Calculated properties

Compound, Symmetry, Case, expt., Functional, Remark, Calculated bandgap energy [eV]
H4Pb2CuO4Cl2, #99, (001)-plane biaxial strain: -2%, -, DFT-PBEsol, doubtful, 0.2
ordered Al1.5Ga0.5O3, #146, -, "Al1.5Ga0.5O3 (alloy, R-3c): band gap = 7.88 eV (film, XPS energy-loss onset)", PBE0, -, 7.5
Ag3P, P63/mmc, -, -, DFT-PBE, -, 0.0
MgSnO3 (magnesium tin oxide), #155, "uniaxial strain ∥ [11-20]: +2.4%, transverse dimensions constant", "MgSnO3 (phase not stated): optical gap = 3.38 eV (film, direct allowed, spray-deposited from 1:1 Mg:Sn solution, annealed at 500 C, Tauc plot)", HSE06@PBE, -, 3.7